Simulation summary

1. CdZn2S3 [P3m1, No. 156], ε = +3% along [11-20], all other strain components zero: HSE06@PBE calculated band-gap energy 2.27 eV
2. ZB InAs: hybrid DFT (HSE06) calculated band-gap energy 0.45 eV; vs experimental value: band gap 0.35 eV (zincblende, 300 K)
3. wurtzite AlSb [P63mc]: r2SCAN+D3(BJ)-ATM+SOC calculated band-gap energy 1.21 eV; vs experimental value: AlSb (sphalerite, F-43m): band gap 1.6 eV (298 K)
4. Ge2BiSb3Te8 [Pm, No. 6], +6.75% shear, axes [100] and [010]: DFT (PBEsol) calculated band-gap energy 0.00 eV
5. matlockite (PbFCl) [P4/nmm], at 2 GPa: AM05 calculated band-gap energy 3.42 eV; vs experimental value: PbFCl (P4/nmm) at ambient pressure: band gap 5.2 eV (single crystal, reflection spectroscopy)
6. Al3P2As [Imm2, No. 44]: DFT (r2SCAN) calculated band-gap energy 1.80 eV
7. BaSrPtO4 [I4mm, No. 107]: LAK calculated band-gap energy 0.00 eV
8. tetragonal Ruddlesden-Popper Sr3Hf2O7, P = 4.5 GPa: hybrid DFT (HSE06) calculated band-gap energy 5.26 eV
9. AlB2N3 [P6_3/mmc, No. 194], P = 1.5 GPa: PBE+D3(BJ) calculated band-gap energy 2.19 eV
10. La2ZnZrO6 [R-3, No. 148]: r2SCAN0 calculated band-gap energy 6.85 eV
11. CdHgAsI [P3m1, No. 156]: DFT (LDA) calculated band-gap energy 0.00 eV
12. Mo3ReS4Se4 [P3m1, No. 156], P = 2 GPa: PBE+D3(BJ) calculated band-gap energy 0.00 eV
13. NiO [R-3m, No. 166], +3% biaxial strain parallel to (0001): DFT (PBE) (remark: doubtful) calculated band-gap energy 0.78 eV; vs experimental value: unstrained NiO (R-3m): band gap 3.5 eV (4 K, optical reflectivity)
14. ZrSiO4 [Cmmm, No. 65], in the ZrGeO4 lattice: GW (G₀W₀@PBE) calculated band-gap energy 2.92 eV; vs experimental value: unstrained ZrSiO4 (I41/amd): band gap 7.1 eV (estimate from synchrotron-excited luminescence spectra)
15. ZrGeO4 [P-4m2]: HSE06@PBE calculated band-gap energy 2.69 eV
16. Zr2Cd [I4/mmm, No. 139]: DFT (PBE) calculated band-gap energy 0.00 eV
17. Mo4Se3Te5 [Pm]: DFT (r2SCAN) calculated band-gap energy 0.76 eV
18. SnSe, nanosheet, isotropic in-plane strain of -1%: DFT (PBE) calculated band-gap energy 0.73 eV
19. Na2CaNI [P4/mmm, No. 123]: DFT (LDA) calculated band-gap energy 0.00 eV
20. AlBN2 [P-62m]: DFT (LDA) calculated band-gap energy 2.28 eV
21. BaCaMg4P4 [P2/m, No. 10]: hybrid DFT (HSE06) calculated band-gap energy 1.91 eV
22. Al3PAs2 [P3m1, No. 156], under uniaxial strain of -3% in the [11-20] direction: AM05 calculated band-gap energy 1.06 eV
23. Ge3Si3N8 [P-6, No. 174], +3.6% biaxial strain parallel to (0001): PBE0@PBE calculated band-gap energy 4.21 eV
24. Ru3NiGeSi3 [Pm, No. 6]: PW91 calculated band-gap energy 0.00 eV